When sulvanite-type copper niobium sulfide is calculated with GW (G0W0 from PBE), the calculated bandgap energy is 2.59 eV.
When Na3As-type sodium phosphide is calculated with HSE06 hybrid DFT, the calculated bandgap energy is 1.11 eV.
We ran AM05+U on MgZnO2 (space group P3m1) (P3m1 order with 33% unlike pairs) and found that its calculated bandgap energy is 2.28 eV. Experimentally, MgZnO2 (alloy, P63mc) has a band gap of 4.5 eV (film).
We ran DFT (PBEsol) on ordered PbS0.6Te0.4 (space group R-3m) (+1.6% biaxial strain in the (0001) plane, other dimensions held) and found that its calculated bandgap energy is 0.48 eV.